Computed values

Compound, Space group, Case, Theory, Remark, Result, observed
AuKO2, "Cmcm, #63", uniaxial [001] strain of +1%, DFT (PBE), -, "energy relative to the unstrained cell 0.943 meV/atom; uniaxial stress, positive in tension 1.576 GPa", -
α-CsCl, Pm-3m, at 1.5 GPa, DFT (PBEsol), -, static dielectric constant 7.0, CsCl (Pm-3m) at ambient pressure: static permittivity 7.2 (infrared reflectivity oscillator fit)
LiCl, "P63mc, #186", -, GW (G0W0 from PBE), -, calculated smallest direct gap 8.829 eV, "LiCl (rock salt, Fm-3m): band gap 9.4 eV (mostly low-temperature values)"
Mo3WTe8, "Pmm2, #25", +0.8% (010) biaxial strain, rev-vdW-DF2, -, volume 25.7 Å³ per atom, -
W2Ta3C5, "R-3m, #166", P = 2 GPa, r²SCAN+rVV10, doubtful, density of states within about 0.2 eV of the Fermi level 0.312 states/eV per atom, -
Al2AsP, "R3m, #160", -, PET-OMat-S (machine-learned potential), without LO-TO splitting, highest zone-center phonon 408 cm⁻¹, -
demicheleite-(Cl) (BiSCl), "Pnma, #62", "ε_biax = +3% in the (001) plane, all other strains zero", PET-OMat-S+D3(BJ) (machine-learned potential), -, "energy relative to the unstrained cell 8.285 meV/atom; mean in-plane stress, positive in tension 1.614 GPa", -
Zn2MgO3, "R3, #146", +1.6% (0001) biaxial strain, DFT (PBE), -, calculated band gap 1.67 eV, "Zn2MgO3 (alloy, P63mc): band gap 3.99 eV (film, optical transmission)"
GaAsP2, -, "sheet, +1.5% uniaxial strain along a shortest lattice vector", DFT (PBE), -, "energy relative to the unstrained cell 1.596 meV/atom; uniaxial stress, positive in tension 1.076 N/m", -
Ge3C, P3m1, -, PBE+D3(BJ), without LO-TO splitting, highest zone-center phonon 637 cm⁻¹, -
Au5Ag3Sn8, P-3m1, -, PW91, -, density of states within about 0.4 eV of the Fermi level 0.355 states/eV per atom, -
4H-Cu, P63/mmc, -, LDA (VWN), -, calculated band gap 0.00 eV, "Cu (Fm-3m): band gap 0 eV (a metal, no gap)"
InLiCs2Cl6, "Fm-3m, #225", P = 1.5 GPa, DFT (PBE), -, volume 27.1 Å³ per atom, InLiCs2Cl6 (R-3m) at ambient pressure: volume 28.02 Å³/atom (diffraction)
CoPtNi6Si4, Pm, -, MACE-MPA-0 (machine-learned potential), -, bulk modulus 186 GPa, -
CdMgTe2, "R3m, #160", -, BLYP, -, formation energy -0.81 eV per atom, -
beta-MnO2, "P42/mnm, #136", -2.4% (001) biaxial strain, PW91, doubtful: it includes the strain energy of another functional's geometry, energy relative to the unstrained cell 32.83 meV/atom, -
GeSi7, "P-4m2, #115", -, SevenNet-0 (machine-learned potential), -, shear modulus (Hill average) 44.70 GPa; Young's modulus (Hill average) 114.8 GPa; elastic constant C11 153.0 GPa; elastic constant C12 50.43 GPa; elastic constant C13 63.38 GPa; elastic constant C33 136.2 GPa, -
Cu2AgPt, "P4/mmm, #123", -, DFT (PBEsol), -, density 13.22 g/cm³; mean distance to the nearest neighbour 2.600 Å; lattice constant a 4.316 Å; lattice constant c 2.900 Å; mean distance from the Pt site to its 12 nearest neighbours 2.725 Å, -
K4HF3, "P4/mmm, #123", -, SevenNet-0 (machine-learned potential), -, bulk modulus 23 GPa, -
Ta3Zr2N5, "R-3m, #166", P = 20 GPa, DFT (PBEsol), -, density of states within about 0.2 eV of the Fermi level 0.366 states/eV per atom, -
SnAlCu3Ag3, "Pm, #6", +2.4% (001) biaxial strain, r2SCAN meta-GGA, -, longest distance from Ag to its first shell of neighbours 2.989 Å, -
Ni2In-type GaPtMn, -, without spin polarization, DFT (PBE), -, lattice constant a 4.325 Å; lattice constant c 5.190 Å; density 12.63 g/cm³; mean distance to the nearest neighbour 2.530 Å, "GaPtMn (P63/mmc): a = 4.328, c = 5.576 Å (diffraction)"
Au2AgN, "P4/mmm, #123", -1% (001) biaxial strain, DFT (PBEsol), -, lowest optical phonon at the zone centre (negative if imaginary) -38.72 cm⁻¹, -
NiSi2, "Fm-3m, #225", +1% (110) biaxial strain, GFN1-xTB (tight binding), -, "energy relative to the unstrained cell 0.779 meV/atom; mean in-plane stress, positive in tension 0.745 GPa", -